Within r²SCAN, CaLaS2 (R-3m) (on the lattice of CaYS2) is found to have a phonon-limited resistivity at 300 K of 23.4 μΩ cm. orthorhombic Ga3AlN2P2 (Cmm2) was studied in PET-OMAD-S (machine-learned potential), where its bulk modulus equals 117 GPa. tetragonal SrRu2P2 (I4/mmm) was studied in SOGGA, where its energy of formation equals -0.94 eV/atom. monoclinic MgPbSSe (C2/m) was studied in LDA (remark: doubtful: it includes the strain energy of another functional's geometry), where its energy of formation equals -0.94 eV/atom. rhombohedral Ga2O3 (R-3) (6 GPa) was studied in PET-OMat-S+D3(BJ) (machine-learned potential), where its volume equals 10.0 Å³/atom. In experiments on Ga2O3 (C2/m) at ambient pressure, the volume is 10.44 Å³/atom (273 K, diffraction). Within LDA, ScAsO4 (P21/c) is found to have a hole mass (harmonic mean over directions) of 2.001 m_e. Within MACE-MPA-0 (machine-learned potential), rutile SnO2 (4.5 GPa) is found to have a lowest optical phonon at the zone centre (negative if imaginary) of 92.10 cm⁻¹. Within HSE06, SrN3Cl (P21/m) is found to have a volume of 17.3 Å³/atom.